Computed values

| Formula | Space group | Case | Functional | Remark | Result | measured |
|---|---|---|---|---|---|---|
| In4GaN5 | C2/m, #12 | on the lattice of Sc4GaN5 | SOGGA | - | computed band-gap energy 0.83 eV | Ga0.2In0.8N (alloy, P63mc): band gap = 0.98 eV (film, 10 K, photoluminescence) |
| YLaInSn | F-43m, #216 | - | BEEF-vdW | - | DOS within ~0.2 eV of EF 0.879 states/eV per atom; mean Fermi velocity ⟨vF⟩ 3.892 10⁵ m/s | - |
| BaAg5 | F-43m, #216 | - | DFT (r2SCAN) | - | E_f -0.10 eV/atom | - |
| B2BrI5 | Pm, #6 | at 4 GPa | optB88-vdW | - | average volume per atom 28.9 Å³/atom | - |
| Ba2Mg3In | R-3m, #166 | - | SevenNet-0 (machine-learned potential) | - | E_f -0.22 eV/atom | - |
| InAl3N3As | Pm, #6 | - | PET-OMAD-S (machine-learned potential) | - | average volume per atom 14.1 Å³/atom | - |
| ScZrRuIr | F-43m, #216 | - | DFT-PBEsol | without LO-TO splitting | highest-frequency Γ mode without LO–TO splitting 263 cm-1 | - |
| Ti2W2C3 | Imm2, #44 | - | vdW-DF2 | doubtful: it includes the strain energy of another functional's geometry | E_f -0.42 eV/atom | - |
| GaAlN2 | Pmc21, #26 | -3% biaxial strain in the (001) plane, other dimensions held | MACE-MPA-0 (machine-learned potential) | - | elastic strain energy 30.36 meV atom⁻¹; average in-plane stress (tensile positive) -15.71 GPa | - |
| L21 NbFe2Al | - | +2% biaxial strain in the (110) plane, other dimensions held | SevenNet-l3i5 (machine-learned potential) | - | elastic strain energy 16.47 meV atom⁻¹; average in-plane stress (tensile positive) 9.549 GPa | - |
| Ta2MoCN2 | Ama2, #40 | - | DFT-PBEsol | - | average volume per atom 11.1 Å³/atom | - |
| Ga4PAsSb2 | Pmm2, #25 | - | mTASK | - | computed direct band gap 0.882 eV | - |
| PdNi2Zn | P4/mmm, #123 | - | DFT (r2SCAN) | - | net spin moment 0.35 μB/atom | - |
| SrYAl4 | F-43m, #216 | - | r²SCAN+SOC | - | E_f -0.40 eV/atom | - |
| Mg2Y | P6/mmm, #191 | - | DFT-PBEsol | - | elastic stiffness coefficient c13 18.05 GPa; elastic stiffness coefficient c33 69.72 GPa; elastic stiffness coefficient c44 14.63 GPa; ħω_p (directional average) 4.396 eV; basal-plane Drude plasma energy ħω_p 3.896 eV; ωp ∥ c 5.255 eV | - |
| MgCdS2 | Cm, #8 | - | r²SCAN+D3(BJ) | doubtful: it includes the strain energy of another functional's geometry | E_f -1.28 eV/atom | - |
| cubic boron monoarsenide | - | -0.8% uniaxial strain along [110] | PET-OMat-S (machine-learned potential) | - | average volume per atom 13.9 Å³/atom | unstrained BAs (F-43m): volume = 13.63 Å³/atom (diffraction) |
| Ag2Al2Se3S | C2, #5 | - | rMS-RPBEl | doubtful | hole effective mass (harmonic mean over directions) 0.573 m0 | - |
| ZrAuIn | P63/mmc | - | PET-OMAD-S (machine-learned potential) | - | lowest zone-center optical phonon frequency (negative if imaginary) 47.64 cm-1 | - |
| TaNb2Au6Pb3 | Cmmm, #65 | - | DFT-PBEsol | without LO-TO splitting | highest-frequency Γ mode without LO–TO splitting 195 cm-1 | - |
| Hg2Zn3S5 | R3m, #160 | -1% uniaxial strain along [11-20] | PBE0 | - | computed band-gap energy 2.21 eV | - |
| Cs3Ag2I | P4/mmm, #123 | - | DFT-PBEsol | - | hole effective mass (harmonic mean over directions) 0.233 m0 | - |
| NbZn2Al | P4/mmm, #123 | - | rMS-RPBEl | - | E_f -0.30 eV/atom | - |
| hafnium zirconate | I-4m2, #119 | +0.75% biaxial strain in the (001) plane | vdW-DF-C09 | - | average volume per atom 14.2 Å³/atom | - |
| ReFePt | P3m1, #156 | - | HLE17 | not the ground state | net spin moment 0.79 μB/atom | - |
| Ga2N | R-3m, #166 | - | hybrid DFT (HSE06) | without LO-TO splitting | highest-frequency Γ mode without LO–TO splitting 379 cm-1 | - |
| SrBeSi2As4 | I-4, #82 | - | TASK | - | computed direct band gap 0.840 eV | - |
| La2YMoO6 | P1, #1 | - | hybrid DFT (HSE06) | not the ground state | computed band-gap energy 2.65 eV | - |
| Zn5SSe4 | I-4, #82 | - | PET-OMat-S (machine-learned potential) | - | VRH shear modulus G 28.78 GPa; E_Hill 74.12 GPa; elastic stiffness coefficient c11 90.02 GPa; elastic stiffness coefficient c12 38.53 GPa; elastic stiffness coefficient c13 46.10 GPa; elastic stiffness coefficient c33 82.25 GPa | - |
| Ni5PdSn2 | I4/mmm, #139 | - | PET-OMAD-S (machine-learned potential) | - | average volume per atom 13.0 Å³/atom | - |
| NbMoRuC | P-6m2, #187 | - | HSEsol | - | computed band-gap energy 0.00 eV | - |
| AuGaS2 | R-3m, #166 | - | PET-OMAD-S (machine-learned potential) | - | elastic stiffness coefficient c44 6.39 GPa; Poisson's ratio νH in the Hill approximation 0.385 | - |